Formula  Space group  Case  Method  Result  observed
Sn4CoFe  I422  -  PBEsol  unit-cell edge length a 6.318 Å; c 5.380 Å; ρ 9.118 g/cm^3; mean nearest-neighbor separation 2.706 Å; average distance from Sn to its 15 nearest neighbors 3.130 Å  -
Ta2Se3  P2_1/m  -3% (010) biaxial strain  r²SCAN  unit-cell edge length a 6.415 Å; b lattice parameter 3.503 Å; c 8.992 Å; ρ 10.16 g/cm^3; mean nearest-neighbor separation 2.556 Å; smallest first-neighbour distance of selenium 2.495 Å  Ta2Se3 (P21/m): a = 6.495, b = 3.408, c = 9.206 Å (cell quoted from ICSD 42982, on the paper's own axes); unstrained Ta2Se3 (Mo2S3 type, P21/m): density = 10.04 g/cm³ (X-ray density, X-ray diffraction)
AlMo2  Fmmm  -  r²SCAN  unit-cell edge length a 3.188 Å; b lattice parameter 4.448 Å; c 13.01 Å; ρ 7.884 g/cm^3; mean nearest-neighbor separation 2.686 Å  -
Mg2Pb2SnS5  R3m  at 4 GPa  r²SCAN  unit-cell edge length a 3.887 Å; c 49.11 Å; ρ 5.752 g/cm^3; mean nearest-neighbor separation 2.720 Å; smallest first-neighbour distance of lead 2.893 Å; longest Pb bond length in the first coordination shell 2.923 Å  -
TlAl2Ir3Mn3Ta3  Imm2  -2.25% (001) biaxial strain  r²SCAN  unit-cell edge length a 4.253 Å; b lattice parameter 12.76 Å; c 6.327 Å; ρ 14.92 g/cm^3; mean nearest-neighbor separation 2.591 Å; smallest first-neighbour distance of aluminum 2.591 Å  -
ilmenite-type NiMnO3  -  -2% (0001) biaxial strain  HSE06  unit-cell edge length a 4.786 Å; c 13.85 Å; ρ 5.863 g/cm^3; mean nearest-neighbor separation 1.877 Å; smallest first-neighbour distance of manganese 1.852 Å; longest Mn bond length in the first coordination shell 1.895 Å  unstrained NiMnO3 (ilmenite, R-3): a = 4.905 Å (298 K)
rock-salt SrTe  Fm-3m  -  r²SCAN  unit-cell edge length a 6.711 Å; ρ 4.729 g/cm^3; mean nearest-neighbor separation 3.356 Å; min. NN distance for Sr 3.356 Å  a = 6.659 Å (rock-salt (B1)), density = 4.83 g/cm³ (rock-salt)
LaSeO3F  P2_1/m  -  HSE06  unit-cell edge length a 4.695 Å; b lattice parameter 7.396 Å; c 6.828 Å; ρ 4.017 g/cm^3; mean nearest-neighbor separation 1.903 Å; cell angle beta (conventional cell) 96.55 deg  -
ZnBeSi2P4  I-4  -  r²SCAN  unit-cell edge length a 5.242 Å; c 10.36 Å; ρ 2.969 g/cm^3; mean nearest-neighbor separation 2.229 Å  -
KRb2At3  P-3m1  -  r²SCAN  unit-cell edge length a 5.284 Å; c 12.97 Å; ρ 4.448 g/cm^3; mean nearest-neighbor separation 3.721 Å  -
InPt2Ti2Sb  I-42d  -  HSE06  unit-cell edge length a 6.163 Å; c 12.37 Å; ρ 10.21 g/cm^3; mean nearest-neighbor separation 2.660 Å; average distance from Sb to its 4 nearest neighbors 2.647 Å  -
MgCd2S2Te  P3m1  at 3 GPa  HSE06  unit-cell edge length a 4.188 Å; c 10.37 Å; ρ 4.649 g/cm^3; mean nearest-neighbor separation 2.537 Å; smallest first-neighbour distance of tellurium 2.719 Å; longest Te bond length in the first coordination shell 2.739 Å  -
Al2V3HfC2  P3m1  -  r²SCAN  unit-cell edge length a 2.982 Å; c 13.47 Å; ρ 6.553 g/cm^3; mean nearest-neighbor separation 2.231 Å  -
NiPtS4  C2/m  -  r2SCAN+D3(BJ)  unit-cell edge length a 11.50 Å; b lattice parameter 3.468 Å; c 5.966 Å; ρ 6.210 g/cm^3; mean nearest-neighbor separation 2.288 Å; cell angle beta (conventional cell) 120.8 deg  -
delafossite AlAgO2  R-3m  -  r²SCAN  unit-cell edge length a 2.880 Å; c 18.39 Å; ρ 6.293 g/cm^3; mean nearest-neighbor separation 1.966 Å; smallest first-neighbour distance of aluminum 1.917 Å; longest Al bond length in the first coordination shell 1.917 Å  a = 2.89, c = 18.27 Å
ordered In0.5Al0.5P0.5Sb0.5  Pmc2_1  -  r²SCAN  unit-cell edge length a 4.193 Å; b lattice parameter 7.370 Å; c 7.028 Å; ρ 4.504 g/cm^3; mean nearest-neighbor separation 2.525 Å  -